First-principles data

Crystal  Space group  Theory  Remark  Result  lab value
LuNi  Pnma  optB88-vdW  -  V/N 18.5 Å^3/atom  -
Zr2InC MAX phase  P63/mmc  r²SCAN+D3  -  compression modulus 131 GPa  bulk modulus = 127 GPa (MAX phase)
rock-salt PbSe  Fm3̄m, #225  r²SCAN+rVV10  -  single-crystal elastic constant C33 138 GPa; single-crystal elastic constant C44 17.9 GPa; single-crystal elastic constant C66 17.9 GPa  C44 = 16.42 GPa (rock salt, 195.8 K)
C15 ZrMo₂  Fd3̄m, #227  r²SCAN+D4  -  formation energy -0.12 eV atom⁻¹  formation enthalpy = -17.4 kJ/mol (powder, high-temperature direct synthesis calorimetry)
C16 Zr₂Ni  I4/mcm, #140  BLYP  -  single-crystal elastic constant C33 138 GPa; single-crystal elastic constant C44 18.3 GPa; single-crystal elastic constant C66 2.6 GPa  C33 = 147 GPa (CuAl2 (C16) type), C44 = 24 GPa (CuAl2 (C16) type), C66 = 9.66 GPa (single crystal, 293 K)
monoclinic MoO2  P21/c  HSE06+D3  -  formation energy -1.86 eV atom⁻¹  formation enthalpy = -588.9 kJ/mol (298 K)
hexagonal close-packed Lu  -  DFT-LDA  -  longitudinal sound speed cl 3.08 km s⁻¹; vT 1.84 km s⁻¹; Debye characteristic temperature 205 K  longitudinal speed of sound = 2.765 km/s (293 K), transverse speed of sound = 1.574 km/s (293 K), Debye temperature = 159 K (293 K, calorimetric)
RbCu2VS4  Ama2  PBE+D3  -  formation energy -0.81 eV atom⁻¹  -
orthorhombic Cs₃Cu₂I₅  Pnma, #62  revPBE+D3  -  a-axis lattice constant 10.177 Å; cell length b 11.686 Å; unit-cell parameter c 14.232 Å  a = 10.174, b = 11.653, c = 14.362 Å (diffraction, on the paper's own axes)
orthorhombic PbHfO₃  Pbam, #55  PBEsol, Reuss's bound at 300 K, on the crystal relaxed again in that  -  compression modulus 129 GPa  bulk modulus = 142 GPa (orthorhombic perovskite)
cubic perovskite KMnF₃  -  rev-vdW-DF2  -  compression modulus 67 GPa  bulk modulus = 64.89 GPa (cubic perovskite, 298 K, adiabatic, from single-crystal elastic constants, ultrasonic pulse)
ZrO2  P42/nmc  HSE06+D3  -  calculated Eg^dir 5.87 eV  ZrO2 (tetragonal, P42/nmc): smallest direct gap = 5.87 eV (film, nanostructure, 5 nm layers in Al2O3 nanolaminate, Al2O3 absorption subtracted, optical transmission and reflection)
B2 ZrCo  -  rVV10  -  a-axis lattice constant 3.211 Å  a = 3.197 Å (B2)
rock-salt BaSe  Fm3̄m, #225  r²SCAN0  without LO-TO splitting  highest phonon wavenumber at q = 0 (without LO–TO splitting) 109 cm⁻¹  highest zone-centre phonon = 100 cm⁻¹ (infrared reflection TO mode)
scheelite-type NaIO4  I41/a  r²SCAN  -  formation energy -0.69 eV atom⁻¹  formation enthalpy = -429.28 kJ/mol (298 K)
orthorhombic RbCuZrSe₃  Cmcm, #63  r²SCAN+D3  -  V/N 24.8 Å^3/atom  -